First-principles data

SevenNet-l3i5 (machine-learned potential) run on monoclinic SnCaCs₂O₄ (P2/m) finished: volume = 18.1 Å³/atom
rev-vdW-DF2 run on trigonal ordered AlSe₀.₇₅S₀.₂₅ (P3m1) finished: electron effective mass = 0.69 m_e
DFT-LDA run on tetragonal Zn₆Sr (P4/mmm) finished: density of states within about 0.2 eV of the Fermi level = 0.506 states/eV per atom
r2SCAN meta-GGA run on tetragonal NiPd₄Fe₄Mn (P4mm) finished: reflectance at 589 nm = 59.80 %, extinction coefficient at 589 nm = 3.652, refractive index at 193 nm = 1.019, extinction coefficient at 193 nm = 1.848
HSE06 hybrid DFT run on triclinic SnSbF₅ (P1) finished: calculated band gap = 4.90 eV
r2SCAN meta-GGA run on orthorhombic AuCs₃Ge₄ (Pmmn) finished: volume = 36.7 Å³/atom [measured: volume 35.69 Å³/atom (diffraction)]
rev-vdW-DF2 run on HfNbSnS6 (Cm) finished: calculated band gap = 0.00 eV
r2SCAN meta-GGA run on tetragonal Cd₂GeSiN₄ (I4̄2m), biaxially strained by +1.5% in the (001) plane finished: volume = 12.6 Å³/atom
GGA-PBEsol run on trigonal Mn₆O (P3̄1m) (remark: without LO-TO splitting) finished: highest zone-center phonon = 575 cm-1
r2SCAN meta-GGA run on rhombohedral Co₃MoSi₄ (R3) finished: volume = 11.8 Å³/atom
HSE06+D3(BJ) run on monoclinic C₂₉H₂₃OP (Cc), at 0.5 gigapascals (remark: doubtful: the cell isn't fully relaxed) finished: volume = 9.6 Å³/atom [measured: C29H23OP (Cc) at ambient pressure: volume 10.57 Å³/atom (273 K, diffraction)]
GGA-PBEsol run on orthorhombic Zn₃BeSe₂Te₂ (Pmm2) finished: formation energy = -0.50 eV/atom
PET-MAD-S 1.6 (machine-learned potential) run on rhombohedral Ga₂Y₂Se (R3̄m), biaxially strained by +3% in the (0001) plane finished: volume = 23.1 Å³/atom
GGA-PBEsol run on rhombohedral nickelous oxide (NiO) (R3̄m), uniaxial [11̄00] strain of +1.5% (remark: doubtful) finished: hole mass (harmonic mean over directions) = 0.886 m_e [measured: unstrained NiO (rocksalt, Fm-3m): hole mass 6 m_e]
GGA-PBEsol run on YNiSn2 (Cmcm), on the lattice of YNiGe2 finished: density of states within about 0.2 eV of the Fermi level = 0.369 states/eV per atom
PET-MAD-S 1.6 (machine-learned potential) run on trigonal Sn₆Ge₅Pb (P3m1) finished: volume = 30.8 Å³/atom
PET-OMat-S (machine-learned potential) run on monoclinic PtFeAs₆ (C2/m) (remark: without LO-TO splitting) finished: highest zone-center phonon = 318 cm-1
r2SCAN+D3(BJ) run on triclinic C₉H₃BCl₄F₂N₂ (P1̄), at 3 gigapascals finished: hole mass (harmonic mean over directions) = 1.946 m_e
GGA-PBEsol run on orthorhombic Ni₃Co₅ (Cmmm), uniaxial [100] strain of +2.25% finished: density of states within about 0.2 eV of the Fermi level = 1.114 states/eV per atom, spin polarisation near the Fermi level = -72.95 %, largest spin moment on one atom = 1.655 μB, energy relative to the unstrained cell = 3.038 meV/atom, uniaxial stress, positive in tension = 4.159 GPa
r2SCAN meta-GGA run on rhombohedral NbV₂CrN₄ (R3m) finished: volume = 9.5 Å³/atom
r2SCAN meta-GGA run on trigonal ZnCo₃Mn₅Nb₃ (P3m1) (remark: doubtful) finished: elastic constant C13 = 63.39 GPa, elastic constant C33 = 250.8 GPa, elastic constant C44 = 38.96 GPa, largest spin moment on one atom = 2.780 μB, Poisson's ratio (Hill average) = 0.293, longitudinal speed of sound in a polycrystal = 4.847 km/s
PBEsol+U run on OsNiF6 (R-3) finished: calculated band gap = 0.00 eV
r2SCAN+rVV10 run on tetragonal Co₄MoHf₅ (P4/mmm), shear strain of +3% between the [100] and [001] directions finished: density of states within about 0.2 eV of the Fermi level = 0.574 states/eV per atom, spin polarisation near the Fermi level = 31.15 %, largest spin moment on one atom = 1.414 μB
r2SCAN meta-GGA run on Ti5Pd (P4/mmm), +0.8% uniaxial strain along [001] finished: mean transverse strain = -0.310 %